When ordered Ti3Ga0.5Al0.5C (P4/mmm, no. 123) is calculated with r²SCAN, the average DOS within approximately ±0.2 eV of the Fermi level is 0.566 states/eV per atom. When Sn2CaPbO6 (P4/mmm, no. 123) is calculated with SevenNet-0 (machine-learned potential), the lowest optical phonon frequency at Γ (imaginary shown as negative) is -118.6 cm^-1. We ran LDA on NbTa2VO8 (Cmm2, no. 35) (remark: doubtful: it includes the strain energy of another functional's geometry) and found that its formation energy is -2.94 eV/atom. We ran LDA on Na2Ag2PF (P4mm, no. 99) (at 10 GPa) and found that its average DOS within approximately ±0.2 eV of the Fermi level is 0.261 states/eV per atom. When LaTaP2Cl2 (R-3m) is calculated with r²SCAN, the V/N is 23.2 Å3/atom. When CdRb2Se2O6 (R-3m, no. 166) is calculated with PBEsol, the static k value is 8.7. We ran PBEsol on VTi2ZrN4 (P2/m) (+2% biaxial strain in the (010) plane) and found that its maximum distance from Ti to its first-shell neighbors is 2.175 Å and its relative change in the (010) interplanar spacing is -1.242 %. When ordered RuGe0.5Si0.5 (P21, no. 4) (-2.25% uniaxial strain along [010]) is calculated with HSE06@PBE (remark: doubtful: the gap is so narrow that the bands may be crossed or inverted), the calculated band gap E_g is 0.13 eV. As measured, unstrained RuGe0.5Si0.5 (alloy, P213) has a band gap of 0.2 eV (electrical transport). We ran PBEsol on C15 BiAu2 and found that its density is 15.81 g/cm^3, its average nearest-neighbor distance is 2.980 Å, its lattice parameter a is 7.971 Å and its mean Bi-site bond distance (CN = 16) is 3.341 Å. In the lab, it shows a density of 15.46 g/cm³ (maldonite) and a = 7.958 Å (maldonite (Cu2Mg type), 298 K, X-ray diffraction). We ran PBE on GeFe2O4 (Fd-3m, no. 227) (no spin) (remark: doubtful) and found that its average DOS within approximately ±0.4 eV of the Fermi level is 0.899 states/eV per atom. When Ti7C3N4 (R3m, no. 160) (-1.5% biaxial strain in the (11-20) plane) is calculated with PBEsol, the average DOS within approximately ±0.4 eV of the Fermi level is 0.305 states/eV per atom, the strain energy E_s is 8.288 meV/atom and the mean biaxial stress (tension positive) is -9.619 GPa. We ran r²SCAN on HgCdMgSe3 (P3m1, no. 156) and found that its C33 is 79.12 GPa, its C44 is 13.15 GPa, its Hill-averaged Poisson ratio is 0.364, its longitudinal sound velocity v_l (polycrystalline) is 3.541 km s⁻¹, its polycrystalline shear wave velocity is 1.639 km s⁻¹ and its Debye temperature from elastic wave velocities is 180.4 K. When rubidium tetrachloroplatinate(II) (Rb2PtCl4) (P4/mmm, no. 123) (on the lattice of Cs2PtCl4) is calculated with PBE, the lowest optical phonon frequency at Γ (imaginary shown as negative) is 33.16 cm^-1. We ran MACE-MPA-0 (machine-learned potential) on ZrCs2Br3I3 (R3m, no. 160) (+3% biaxial strain in the (0001) plane) and found that its V/N is 46.4 Å3/atom. When HfSiC2 (P3m1) is calculated with r²SCAN, the calculated band gap E_g is 0.89 eV. When Sn2LaNaO6 (P4/mmm, no. 123) is calculated with MACE-MPA-0 (machine-learned potential), the lowest optical phonon frequency at Γ (imaginary shown as negative) is -60.23 cm^-1. When Cu3Au-type Ni3Mn is calculated with LDA, the net spin moment is 1.00 μB per atom. Experimentally, Ni3Mn (Pm-3m) has a saturation moment per atom of 1.1 μB (Cu3Au(L1_2) type, ordered, extrapolated to 0 K, highest reported value). We ran PET-OMAD-S (machine-learned potential) on Sn2Ge5Si5 (P1, no. 1) and found that its V/N is 23.2 Å3/atom. We ran PET-OMat-S (machine-learned potential) on NiFe4 (Fmmm, no. 69) (-1.5% biaxial strain in the (001) plane) and found that its strain energy E_s is 4.874 meV/atom and its mean biaxial stress (tension positive) is -4.714 GPa. When a two-dimensional structure of bismuth tellurium iodide (BiTeI) is calculated with r²SCAN, the electron band mass is 0.21 m_0. When rutile HfO2 (P42/mnm) (+3% uniaxial strain along [110]) is calculated with PBEsol, the lattice parameter a is 4.888 Å, the unit-cell edge length c is 3.169 Å, the density is 9.237 g/cm^3, the average nearest-neighbor distance is 2.078 Å, the shortest Hf–neighbor distance in the first coordination shell is 2.068 Å and the maximum distance from Hf to its first-shell neighbors is 2.134 Å. Measurements on unstrained HfO2 (phase not stated) find a density of 10.108 g/cm³ (X-ray diffraction). We ran rev-vdW-DF2 on AlB5P6 (Amm2, no. 38) (at 6 GPa) and found that its maximum distance from Al to its first-shell neighbors is 2.150 Å and its (V − V_0)/V_0 is -13.39 %. When Co6WTi (P4/mmm, no. 123) is calculated with LDA, the average DOS within approximately ±0.2 eV of the Fermi level is 1.005 states/eV per atom. When ordered Sn0.2Si0.8C (P3m1, no. 156) is calculated with GW (G0W0 from PBE), the calculated band gap E_g is 1.68 eV.